orthorhombic GaIn₂Sb₃ in Imm2, orthorhombic by PET-OMat-S (machine-learned potential) → lowest zone-centre optic mode frequency (negative when imaginary) 36.20 cm-1
rhombohedral CW in R3m, rhombohedral, -3.6% biaxial strain in the (0001) plane by vdW-DF-C09 → mean atomic volume 9.9 Å3/atom; vs measured: unstrained CW (P-6m2): volume 10.38 Å³/atom (diffraction)
MgO in Fm-3m, at 3 GPa by PBE0@PBE → theoretical energy gap 7.50 eV; vs measured: MgO (Fm-3m) at ambient pressure: band gap 7.8 eV
monoclinic InN₈Sc₇ in C2/m, monoclinic, +1% biaxial strain in the (010) plane by PET-MAD-S 1.6 (machine-learned potential) → strain energy E_s 3.166 meV atom⁻¹, mean in-plane stress σ_∥ (positive = tensile) 4.320 GPa
HfZrC2 in R-3m by DFT (LDA) → mean atomic volume 12.2 Å3/atom
hexagonal GaN in P6₃/mmc, hexagonal by PET-OMat-S (machine-learned potential) → energy relative to wurtzite 605.5 meV atom⁻¹
orthorhombic GeSi₂ in Imm2, orthorhombic by AM05 → lowest zone-centre optic mode frequency (negative when imaginary) 99.30 cm-1
tetragonal AgLiSe in P4/nmm, tetragonal, +2% biaxial strain in the (001) plane, other dimensions held by revTPSS → theoretical energy gap 0.60 eV
rhombohedral Ge₄Si in R3̄m, rhombohedral by GFN1-xTB (tight binding) → bulk modulus 72 GPa
Br₆PbZr, isolated sheet, +3% biaxial strain in its plane by DFT-PBEsol → ionisation energy 7.05 eV
rhombohedral AlGaIn₂O₆ in R3, rhombohedral by DFT-r2SCAN → heat of formation -2.19 eV/atom
tetragonal FNZr in P4₂/mmc, tetragonal by TPSS (remark: doubtful: it includes the strain energy of another functional's geometry) → energy relative to the ordered F4̄3m structure 287.0 meV atom⁻¹
rhombohedral Bi₂SeTe₂ in R3̄m, rhombohedral, -2% biaxial strain in the (0001) plane by PBE+D3(BJ) → strain energy E_s 5.803 meV atom⁻¹, mean in-plane stress σ_∥ (positive = tensile) -1.492 GPa
trigonal C₆Si₅Zr in P3m1, trigonal by GFN1-xTB (tight binding) → mean atomic volume 12.2 Å3/atom
Ga4TeSe3 in P3m1, -1.2% uniaxial strain along [11-20] by PBE0@PBE → theoretical lowest direct band-gap energy E_dir 1.960 eV
monoclinic CoFeNi₂ in Cm, monoclinic, +1% biaxial strain in the (001) plane by DFT (LDA) → distance from Fe to its farthest first-shell neighbor 2.479 Å, ε_⊥ (normal to the (001) plane) -0.963 %